Simulation summary

TiWO$_4$ [Pc, #7] was studied in DFT-PBEsol, where its ΔH$_f$ equals -2.46 eV/atom.
InGa$_2$Al$_4$PAs$_6$ [Cm, #8] was studied in DFT-PBE, where its ΔH$_f$ equals -0.41 eV/atom.
Y$_4$SO$_5$ [P2$_1$2$_1$2, #18] was studied in DFT (LDA) (remark: doubtful: it includes the strain energy of another functional's geometry), where its ΔH$_f$ equals -3.58 eV/atom.
Within DFT-PBEsol, In$_2$GaAs$_3$ [Imm2, #44] is found to have a ΔH$_f$ of -0.22 eV/atom.
Within DFT-PBE, ScTaC$_2$ [R$\bar{3}$m, #166] is found to have a ΔH$_f$ of -0.76 eV/atom.
Within WC, KZn4AsO3 [P-6m2] is found to have a ΔH$_f$ of -0.99 eV/atom.
Within DFT-PBE, Sc3Zr3FeTe2 [Amm2] is found to have a ΔH$_f$ of -0.58 eV/atom.
Within DFT-PBEsol, Pb$_2$SSe [P4/nmm, #129] is found to have a ΔH$_f$ of -0.54 eV/atom.
A freestanding sheet of Ni$_2$SbTe$_2$ [P6$_3$/mmc, #194] (1 layer) was studied in DFT (LDA), where its ΔH$_f$ equals -0.15 eV/atom.
BaSrZrO4 [Cmcm] was studied in DFT-PBE (remark: doubtful: it includes the strain energy of another functional's geometry), where its ΔH$_f$ equals -3.08 eV/atom.
Within PBE+D3(BJ), HfSnS$_4$ [C2/m, #12] is found to have a ΔH$_f$ of -1.07 eV/atom.
Within PET-OMat-S (machine-learned potential), a freestanding sheet of W$_2$Mo$_2$SeS$_3$Te$_4$ is found to have a ΔH$_f$ of -0.44 eV/atom.
Within PBE+D3, LiAuCuIn [F$\bar{4}$3m, #216] (remark: doubtful: it includes the strain energy of another functional's geometry) is found to have a ΔH$_f$ of -0.36 eV/atom.
When BiNi (P63/mmc) is measured, the formation enthalpy is -1.85 kcal/mol, or -0.0401 eV/atom (298 K). NiAs-type BiNi was studied in PET-OMat-S (machine-learned potential), where its ΔH$_f$ equals -0.01 eV/atom.
CaGe2 [P63mc] was studied in PET-MAD-S 1.6 (machine-learned potential), where its ΔH$_f$ equals -0.56 eV/atom.
Within DFT (r2SCAN), BaSr$_3$Cu$_2$O$_6$ [C2, #5] (remark: doubtful: it includes the strain energy of another functional's geometry) is found to have a ΔH$_f$ of -2.29 eV/atom.
Within r2SCAN+D4, Na$_3$AgIn$_2$ [Fd$\bar{3}$m, #227] (remark: doubtful: it includes the strain energy of another functional's geometry) is found to have a ΔH$_f$ of -0.17 eV/atom.
Zr$_3$C [P6$_3$22, #182] was studied in MACE-MPA-0 (machine-learned potential), where its ΔH$_f$ equals -0.42 eV/atom.
Within DFT-PBE, Li$_6$TaNb$_2$O$_6$ [P$\bar{3}$1m, #162] (remark: doubtful: it includes the strain energy of another functional's geometry) is found to have a ΔH$_f$ of -1.71 eV/atom.
HfZrCN [R3m] was studied in DFT (r2SCAN), where its ΔH$_f$ equals -1.57 eV/atom.
Within MACE-MPA-0 (machine-learned potential), a freestanding sheet of MnSnH$_3$ [Cmcm, #63] (1 layer) (remark: doubtful: it includes the strain energy of another functional's geometry) is found to have a ΔH$_f$ of 0.15 eV/atom.
Within MACE-MPA-0 (machine-learned potential), TiTa$_3$Mo$_4$ [Cmm2, #35] is found to have a ΔH$_f$ of -0.07 eV/atom.
Within rev-vdW-DF2, Ge$_2$TeSe [Pmc2$_1$, #26] is found to have a ΔH$_f$ of -0.14 eV/atom.
As measured, LiNO3 (R-3c) has a formation enthalpy of -482.9 kJ/mol, or -1.001 eV/atom (298.15 K, National Bureau of Standards evaluation of thermochemical measurements). Within MACE-MPA-0+D3(BJ) (machine-learned potential), lithium nitrate [R-3c, #167] is found to have a ΔH$_f$ of -1.21 eV/atom.
Cd$_2$MgSe$_3$ [I$\bar{4}$m2, #119] was studied in DFT (r2SCAN) (remark: doubtful: it includes the strain energy of another functional's geometry), where its ΔH$_f$ equals -0.99 eV/atom.
Hg4Zn4Se3STe4 [Pm] was studied in PET-MAD-S 1.6 (machine-learned potential), where its ΔH$_f$ equals -0.44 eV/atom.
Nb$_2$TiMoS$_8$ [Pm, #6] was studied in DFT-PBEsol, where its ΔH$_f$ equals -0.93 eV/atom.
Cd$_3$Hg$_3$SeS$_2$Te$_3$ [Cm, #8] was studied in r2SCAN+D4, where its ΔH$_f$ equals -0.39 eV/atom.
MgBe2B2O6 [Pnnm] was studied in DFT-PBE (remark: doubtful: it includes the strain energy of another functional's geometry), where its ΔH$_f$ equals -2.31 eV/atom.
In experiments on IrO2 (P42/mnm), the formation enthalpy is -242.7 kJ/mol (298.15 K). anatase-type IrO$_2$ was studied in DFT (LDA) (remark: doubtful: it includes the strain energy of another functional's geometry), where its ΔH$_f$ equals -0.87 eV/atom.
Nb$_8$CN$_5$ [C222, #21] was studied in PET-OMAD-S (machine-learned potential), where its ΔH$_f$ equals -1.10 eV/atom.
ZrNbCN [P4/mmm, #123] was studied in rSCAN (remark: doubtful: it includes the strain energy of another functional's geometry), where its ΔH$_f$ equals -1.19 eV/atom.